DFT results

Within DFT-LDA, Ag$_\text{Cd}$ (site 2 of 3) in ZnCd$_{3}$Mg$_{2}$Se$_{6}$ in Cm, monoclinic (site fraction 1/9) is found to have a computed widest gap in the density of states around E$_{F}$ of 0.829 eV and a computed energy of the lowest unoccupied state relative to the highest occupied state of 0.000 eV.
Within DD-r2SCANH, Ca$_\text{Zr}$ in K2NiF4-type ZrBa$_{2}$O$_{4}$ (site fraction 1/5) is found to have a computed widest gap in the density of states around E$_{F}$ of 3.379 eV, a computed energy of the lowest unoccupied state relative to the highest occupied state of 1.479 eV, a net magnetic moment of the simulation cell (spin only) of 2 μB and a maximum spin magnetic moment on a single atom of 0.733 μB.
An isolated sheet of CuC$_{2}$NH$_{2}$Br was studied in HSE, where its computed widest gap in the density of states around E$_{F}$ equals 1.875 eV and its computed energy of the lowest unoccupied state relative to the highest occupied state equals 1.875 eV.
Within revM06, neutral Vac$_\text{S}$ (site 1 of 2) in ZnCd$_{5}$S$_{2}$Se$_{4}$ in Cm, monoclinic (36-atom supercell) is found to have a computed widest gap in the density of states around E$_{F}$ of 3.895 eV and a computed energy of the lowest unoccupied state relative to the highest occupied state of 3.895 eV.
Within B3LYP, Sb$_\text{Te}$ (site 5 of 6) in Cd$_{2}$MgTe$_{3}$ in P3m1, trigonal (site fraction 1/18) is found to have a computed widest gap in the density of states around E$_{F}$ of 1.602 eV and a computed energy of the lowest unoccupied state relative to the highest occupied state of 0.000 eV.
Within GGA-PBEsol, AuCsSe$_{2}$S in C2/c, monoclinic is found to have a computed widest gap in the density of states around E$_{F}$ of 1.097 eV and a computed energy of the lowest unoccupied state relative to the highest occupied state of 1.097 eV.
Cr$_\text{Si}$ (site 2 of 2) in y-Y$_{2}$Si$_{2}$O$_{7}$ (site fraction 1/8) was studied in HSE, where its computed widest gap in the density of states around E$_{F}$ equals 4.223 eV, its computed energy of the lowest unoccupied state relative to the highest occupied state equals 4.223 eV and its net magnetic moment of the simulation cell (spin only) equals 2 μB.
Within HSE, Ca$_\text{Ba}$ in Ba$_{3}$GeO$_{5}$ in P$\bar{4}$3m, cubic (site fraction 1/12) is found to have a computed widest gap in the density of states around E$_{F}$ of 3.701 eV and a computed energy of the lowest unoccupied state relative to the highest occupied state of 3.701 eV.
As$_\text{O}$ (site 2 of 2) in LiC$_{2}$HO$_{2}$ in P$\bar{1}$, triclinic (site fraction 1/16) was studied in r²SCAN, where its computed widest gap in the density of states around E$_{F}$ equals 1.350 eV and its computed energy of the lowest unoccupied state relative to the highest occupied state equals 1.350 eV.
Cd2HgTe3 in Cm was studied in HLE17, where its computed widest gap in the density of states around E$_{F}$ equals 0.723 eV and its computed energy of the lowest unoccupied state relative to the highest occupied state equals 0.723 eV.
Within HSE, CaGe$_{2}$O$_{5}$ in P$\bar{1}$, triclinic is found to have a computed widest gap in the density of states around E$_{F}$ of 4.608 eV and a computed energy of the lowest unoccupied state relative to the highest occupied state of 4.608 eV.
Neutral H$_\text{i}$ in CsHSe in R3m, rhombohedral (36-atom supercell) was studied in r²SCAN, where its computed widest gap in the density of states around E$_{F}$ equals 2.362 eV and its computed energy of the lowest unoccupied state relative to the highest occupied state equals 0.780 eV.
Si$_\text{P}$ (site 3 of 3) in B$_{5}$P$_{3}$AsSb in R3m, rhombohedral (site fraction 1/12) was studied in HSE, where its computed widest gap in the density of states around E$_{F}$ equals 0.967 eV and its computed energy of the lowest unoccupied state relative to the highest occupied state equals 0.000 eV.
Within HSE, P substituting for N in Ga7N3As4 in R3 (1 in 6) is found to have a computed widest gap in the density of states around E$_{F}$ of 1.036 eV and a computed energy of the lowest unoccupied state relative to the highest occupied state of 1.036 eV.
Within HSE06+D3(BJ), Br$_\text{I}$ in InTeI in C2/m, monoclinic (site fraction 1/12) is found to have a computed widest gap in the density of states around E$_{F}$ of 1.867 eV and a computed energy of the lowest unoccupied state relative to the highest occupied state of 1.867 eV.
In substituting for Zn (site 1 of 4) in CdZn7O8 in Amm2 (1 in 14) was studied in HSE, where its computed widest gap in the density of states around E$_{F}$ equals 1.807 eV and its computed energy of the lowest unoccupied state relative to the highest occupied state equals 0.000 eV.
Within r2SCAN+D3(BJ)-ATM, Ta$_{2}$O$_{5}$ in Cmcm, orthorhombic is found to have a computed widest gap in the density of states around E$_{F}$ of 3.650 eV and a computed energy of the lowest unoccupied state relative to the highest occupied state of 3.650 eV. Measurements on Ta2O5 (Amm2) find a band gap of 4.0 eV (powder, diffuse reflectance).
Within LC-ωPBE, O$_\text{F}$ (site 4 of 5) in VZr$_{2}$NaF$_{11}$ in C2/m, monoclinic (site fraction 1/22) (remark: doubtful) is found to have a computed widest gap in the density of states around E$_{F}$ of 5.034 eV.
Hg$_{5}$MgSeTe$_{5}$ in P1, triclinic was studied in HSE, where its computed widest gap in the density of states around E$_{F}$ equals 0.203 eV and its computed energy of the lowest unoccupied state relative to the highest occupied state equals 0.203 eV.
Pb$_\text{Sb}$ (3-fold site) in orthorhombic Sb$_{2}$S$_{3}$ (site fraction 1/16) was studied in DFT-LDA, where its computed widest gap in the density of states around E$_{F}$ equals 1.133 eV and its computed energy of the lowest unoccupied state relative to the highest occupied state equals 0.000 eV. In the lab, undoped Sb2S3 (antimonite, Pnma) shows a band gap of 1.7 eV.
BaLi$_{2}$SiTe$_{4}$ in I$\bar{4}$2m, tetragonal was studied in SCAN0, where its computed widest gap in the density of states around E$_{F}$ equals 2.265 eV and its computed energy of the lowest unoccupied state relative to the highest occupied state equals 2.265 eV.
Within HSE, neutral Mg$_\text{i}$ in Cd$_{4}$Mg$_{2}$S$_{5}$Se in Cm, monoclinic (36-atom supercell) (remark: doubtful) is found to have a computed widest gap in the density of states around E$_{F}$ of 1.717 eV and a net magnetic moment of the simulation cell (spin only) of 0.000 μB.
Within r²SCAN, MgZn2S3 in I-4m2 is found to have a computed widest gap in the density of states around E$_{F}$ of 3.052 eV and a computed energy of the lowest unoccupied state relative to the highest occupied state of 3.052 eV.
As$_\text{O}$ (site 2 of 7) in V$_{2}$Mg$_{2}$O$_{7}$ in P$\bar{1}$, triclinic (doped with 3.57% arsenic) was studied in HSE (remark: doubtful), where its computed widest gap in the density of states around E$_{F}$ equals 1.992 eV.